| compound | symmetry | method | volume per atom [Å³/atom] | experimental value |
|---|---|---|---|---|
| BrF3 | P212121 | r2SCAN+rVV10 | 15.3 | BrF3 (Cmc21): volume 16.07 Å³/atom (diffraction) |
| Ba8HfSn7O24 | P4/mmm | DFT-r2SCAN | 14.2 | - |
| CsAgPdBr6 | F-43m | r2SCAN+rVV10 | 31.9 | - |
| RbInBr2 | P4/nmm | r2SCAN+rVV10 | 36.7 | - |
| Pb3GeS4 | R3m | DFT-HSE06 | 26.1 | - |
| CaCuAs | P63/mmc | r2SCAN+rVV10 | 19.6 | - |
| PbMgSb2I4 | P3m1 | r2SCAN+rVV10 | 37.3 | - |
| Mo3Se2S4 | Amm2 | r2SCAN+rVV10 | 20.9 | - |
| CoAlH6 | R-3 | DFT-PBEsol | 6.3 | - |
| Li2SnO2 | P21/m | optB86b-vdW | 13.8 | - |
| orthorhombic InS | - | optB86b-vdW | 23.6 | volume 23.29 Å³/atom (diffraction) |
| Li2TiCl6 | P-31m | r2SCAN+rVV10 | 19.9 | - |
| VCoB | Pnma | DFT-r2SCAN | 9.3 | - |
| NaAlSn2P4 | I-4 | DFT-r2SCAN | 24.8 | - |
| Ca2Bi5Sb | P4/mmm | DFT-r2SCAN | 30.3 | - |
| Cs2HBr3Cl2 | R-3m | DFT-r2SCAN | 33.2 | - |
| SrS2 | I4/mcm | DFT-r2SCAN | 24.0 | - |
| RbMgScF6 | F-43m | DFT-r2SCAN | 14.7 | - |
| PaRhGa2 | Cmcm | DFT-r2SCAN | 18.0 | - |
| Ba2Si | Pnma | r2SCAN+rVV10 | 37.8 | - |
| Heusler LuCu2In | - | DFT-r2SCAN | 17.1 | volume 17.24 Å³/atom (diffraction) |
| Be2PI | Pna21 | DFT-r2SCAN | 20.0 | - |
| WPt | P4/mmm | DFT-r2SCAN | 15.3 | - |
| BaI2 | P-3m1 | r2SCAN+rVV10 | 51.2 | BaI2 (Pnma): volume 42.18 Å³/atom (diffraction) |
| LuTe4 | P4/nmm | r2SCAN+rVV10 | 30.2 | - |
| KPd3As4 | P6/mmm | DFT-PBE | 26.9 | - |
| PtZnGe | P42/mmc | DFT-PBEsol | 17.1 | - |
| PdPtP4 | P21/c | r2SCAN+rVV10 | 15.6 | - |
| KTa(PO4)2 | C2/c | DFT-r2SCAN | 15.2 | - |
| CuInSi4As4 | P2/c | DFT-HSE06 | 22.0 | - |
| K2Ba2OTe2 | I4/mmm | DFT-r2SCAN | 34.1 | - |
| Ta2N3 | R-3c | DFT-r2SCAN | 11.5 | - |